{"formula": "BeCdHgTe3", "sg": "Cm", "case": "(010) surface, 10.9 Å film", "xc": "HISS+SOC", "calculated band gap [eV]": 2.19}
{"formula": "ScPtNiGa", "sg": "P-6m2", "xc": "HSE06", "calculated band gap [eV]": 0.00}
{"formula": "Mg3S2Se", "sg": "Cc, no. 9", "case": "(010) surface, 6.1 Å thick film", "xc": "HSE06", "calculated band gap [eV]": 3.75}
{"formula": "PtAg2", "case": "(10-11)-oriented film, slab thickness ca. 11 Å, Miller indices {511} in the underlying cubic lattice, Pd substitution at the outermost Ag positions", "xc": "LDA", "calculated band gap [eV]": 0.00}
{"formula": "Ir2Rh2Zn2AlIn", "sg": "P-42m, no. 111", "xc": "r2SCAN", "calculated band gap [eV]": 0.00}
{"formula": "MgCdZn2Te4", "sg": "P3m1, no. 156", "xc": "HSE06", "calculated band gap [eV]": 2.00}
{"formula": "Mg2Cd3Se3Te2", "sg": "R3m, no. 160", "case": "(11-20) surface, 6.6 Å thick film", "xc": "PBEsol", "calculated band gap [eV]": 1.74}
{"formula": "K2TiBr4I2", "sg": "C2/m, no. 12", "case": "(001) surface, 6.2 Å thick film", "xc": "HSE06", "calculated band gap [eV]": 2.38}
{"formula": "NiAu2In", "sg": "I4/mmm, no. 139", "xc": "HSE06", "calculated band gap [eV]": 0.00}
{"formula": "Ga5P4Sb", "sg": "Cm, no. 8", "xc": "r2SCAN+SOC", "calculated band gap [eV]": 1.08}
{"formula": "CaLa2P", "sg": "R-3m", "case": "(11-20) surface, 6.0 Å film", "xc": "HSE06", "calculated band gap [eV]": 0.00}
{"formula": "Sr2WO5", "sg": "C2", "xc": "HSE06", "calculated band gap [eV]": 4.82, "experiment": "Sr2WO5 (Pna21): band gap = 4.0 eV (powder, UV-vis diffuse reflectance)"}
{"formula": "Cd2HgSeTe2", "sg": "Cm, no. 8", "case": "(010) surface, 6.8 Å thick film", "xc": "N12-SX", "calculated band gap [eV]": 1.92}
{"formula": "SrSnS2", "sg": "P2_1/m, no. 11", "case": "(010) surface, 6.2 Å thick film", "xc": "EV93", "calculated band gap [eV]": 0.76}
{"formula": "Nb2MoGa2", "sg": "P4/mbm, no. 127", "case": "(101) surface, 6.2 Å thick film", "xc": "PBEsol+DMFT", "calculated band gap [eV]": 0.00}
{"formula": "YPd2Si2", "case": "(100)-oriented film, ~8 Å thick, outermost Pd replaced by Ni", "xc": "v2-sregTM", "calculated band gap [eV]": 0.00}
{"formula": "BaCuBi", "sg": "P-6m2, no. 187", "case": "(11-20) surface, 9.3 Å thick film", "xc": "r2SCAN+SOC", "calculated band gap [eV]": 0.48}
{"formula": "NaF3", "sg": "R-3m, no. 166", "case": "(11-20) surface, 5.6 Å thick film", "xc": "HSE06", "calculated band gap [eV]": 4.24}
{"formula": "Ga3B5In4P8As4", "sg": "C2", "xc": "HSE06", "calculated band gap [eV]": 0.97}
{"formula": "L10 NiMn", "sg": "P4/mmm", "xc": "r2SCAN+rVV10", "calculated band gap [eV]": 0.00, "experiment": "NiMn (L1_0, P4/mmm): band gap = 0 eV (a metal, no gap)"}
{"formula": "Ga3BNAs3", "sg": "Cm", "case": "(010) surface, 9.1 Å film", "xc": "HSE06", "calculated band gap [eV]": 1.26}
{"formula": "La8Ga6AlTl", "sg": "Fmm2, no. 42", "xc": "r2SCAN", "calculated band gap [eV]": 0.00}
{"formula": "TiIrAu", "sg": "C2/m, no. 12", "case": "(100) surface, 4.4 Å thick film", "xc": "GAM", "calculated band gap [eV]": 0.00}
{"formula": "SrCu3", "sg": "P6_3/mmc, no. 194", "xc": "r2SCAN", "calculated band gap [eV]": 0.00}